Simulation summary

| crystal | space group | system | experimental value | functional | remark | result |
|---|---|---|---|---|---|---|
| AgPd₂Sb | P4/mmm | - | - | LDA | - | density of states within about 0.2 eV of the Fermi level 0.401 states/eV per atom; mean Fermi velocity 6.653 10⁵ m/s |
| δ-SnAu | P6₃/mmc | -1.5% [0001] uniaxial strain | unstrained SnAu (P63/mmc): volume = 22.35 Å³/atom (diffraction) | PET-OMAD-S (machine-learned potential) | - | volume 22.4 Å³ per atom |
| alpha-PbO2-type GeO₂ | - | - | GeO2 (P42/mnm): volume = 9.26 Å³/atom (diffraction) | rigid-ion Morse (force field) | - | volume 9.3 Å³ per atom |
| Cu₄Ca₃Sr | P3m1 | - | - | LDA | - | density of states within about 0.2 eV of the Fermi level 0.528 states/eV per atom |
| SrN₆ | P2₁/m | - | - | r²SCAN | - | volume 14.3 Å³ per atom |
| BiZrEr | P4/nmm | - | - | MGGAC | doubtful | density of states within about 0.2 eV of the Fermi level 2.164 states/eV per atom |
| Hf3Si3N8 | R3 | +4.5% biaxial strain in the (0001) plane | - | MS2 | - | energy relative to the unstrained cell 33.69 meV/atom; mean in-plane stress, positive in tension 8.913 GPa |
| hcp Si | P63/mmc | - | Si (Si-IV (2H, hexagonal diamond, lonsdaleite), P63/mmc): c = 6.34 Å (film, epitaxial on wurtzite GaP, X-ray diffraction); Si (phase not stated): density = 2.33 g/cm³ (77 K) | r2SCAN+rVV10 | - | density 3.421 g/cm³; mean distance to the nearest neighbour 2.617 Å; lattice constant a 2.617 Å; lattice constant c 4.596 Å; shortest distance from Si to another atom 2.617 Å |
| Ca2TaHfO6 | R3 | - | - | r²SCAN | - | volume 12.7 Å³ per atom |
| Ga2Al4P5As | P3m1 | -4.5% biaxial strain in the (0001) plane, other dimensions held | - | r²SCAN | - | onset of strong absorption (10 per μm) 3.660 eV; reflectance at 589 nm 26.53 %; refractive index at 589 nm 3.125; extinction coefficient at 589 nm 0.000; refractive index at 193 nm 1.907; extinction coefficient at 193 nm 3.092 |
| Eu2MgH6 | P-3m1 | - | - | PBEsol+U+SOC | - | largest spin moment on one atom 6.695 μB; largest orbital moment on one atom, in size 0.029 μB |
| CdGePAs | P1 | - | - | r²SCAN | - | hole mass (harmonic mean over directions) 0.112 m_e; energy relative to the Cc order 2.894 meV/atom |